Computed values

PET-MAD-S 1.6 (machine-learned potential) gives Y5Si3Ge [P63/mcm] an elastic constant C44 of 41.97 GPa, a Poisson's ratio (Hill average) of 0.227, a longitudinal speed of sound in a polycrystal of 5.050 km/s, a transverse speed of sound in a polycrystal of 3.001 km/s and an elastic Debye temperature of 344.2 K.
PET-OMat-S (machine-learned potential) predicts that VNbCN [P3m1] (+1.5% biaxial strain in the (11-20) plane) has a volume of 10.2 Å³ per atom.
PBE gives LaYNb2O8 [C2] (remark: doubtful) a hole mass (harmonic mean over directions) of 1.808 m_e.
GW (G₀W₀@PBE) predicts that RbAgSe [No. 216] has a computed smallest direct gap of 0.878 eV.
Measurements on YH3O3 (P63/m) find a volume of 8.59 Å³/atom (diffraction). PBE predicts that hexagonal YH3O3 [No. 176] has a volume of 8.8 Å³ per atom.
PBE predicts that TiWIr3Ni3 [No. 25] has a density of 15.26 g/cm³, a mean distance to the nearest neighbour of 2.623 Å, a lattice constant a of 3.696 Å, a lattice constant b of 3.803 Å, a lattice constant c of 7.618 Å and a mean distance from the Ir site to its 12 nearest neighbours of 2.674 Å.
PBE gives cotunnite (PbCl2) [No. 62] (remark: doubtful) a mean electron effective mass of 0.91 electron masses.
PET-OMat-S (machine-learned potential) predicts that Co4InZn [P-6m2] has a bulk modulus of 142 GPa.
PBE gives ordered CdSe0.5Te0.5 [No. 115] (remark: doubtful: it includes the strain energy of another functional's geometry) a formation energy of -0.52 eV per atom.
SevenNet-l3i5 (machine-learned potential) predicts that ordered SrIn0.8Al0.2 [No. 123] has a lowest optical phonon at the zone centre (negative if imaginary) of 31.32 cm⁻¹.
PBE gives Mg2ZnPd [Fm-3m] a computed band gap of 0.00 eV.
In the lab, unstrained BP (adamantine, F-43m) shows a band gap of 2.0 eV (300 K). GW (G₀W₀@PBE) predicts that cubic BP (biaxially strained by -4.5% in the (111) plane, cell otherwise fixed) has a computed band gap of 1.38 eV.